Computed values

## ordered RuGe0.25Si0.75 in P4/mmm, no. 123
r2SCAN results
lattice parameter a: 2.935 Å
c-axis lattice parameter: 11.78 Å
theoretical density: 9.180 g cm⁻³
average distance from each atom to its closest neighbor: 2.534 Å
shortest interatomic contact: 2.521 Å

## Rh3Mn2Si in Cmmm, no. 65, (0 1 0) face, film thickness 18.9 Å
r2SCAN results
net magnetization: 1.52 μ_B/atom

## Ga6Te4SeS, 2D slab
HSE06 results
calculated largest eigenvalue gap in the neighborhood of the Fermi level: 2.334 eV
calculated E_gap (HOMO-LUMO): 2.334 eV

## ordered W0.5Mo0.5SSe in Pmm2, no. 25
rVV10 results
calculated largest eigenvalue gap in the neighborhood of the Fermi level: 0.616 eV
calculated E_gap (HOMO-LUMO): 0.616 eV
observed: W0.5Mo0.5SSe (alloy, P63/mmc): optical gap = 1.74 eV (nanostructure, UV-Vis absorbance)

## SnAg2Te3 in Fdd2, no. 43
LDA results
remark: doubtful: it includes the strain energy of another functional's geometry
E_form: 0.03 eV per atom

## CrRuP2 in Pmc21, no. 26
r2SCAN results
density of states within about 0.2 eV of the Fermi energy: 0.691 states/eV per atom

## ordered La4AlSbSe0.5S1.5 in C2/m, no. 12
MACE-MPA-0 (machine-learned potential) results
VRH shear modulus G: 24.62 GPa
Young's modulus (Voigt–Reuss–Hill average): 64.36 GPa
ΔE_mix vs. P2/m La4AlSbSe2 and P2/m La4AlSbS2: 2.379 meV atom⁻¹
Poisson's ratio (Voigt–Reuss–Hill average): 0.307
longitudinal sound velocity v_l (polycrystalline): 4.018 km/s
polycrystalline transverse sound velocity: 2.120 km/s

## Bi2SSe2 in Pnma, no. 62, (1 0 0) face, film thickness 11.5 Å
PET-OMAD-S (machine-learned potential) results
surface energy γ: 0.15 J/m²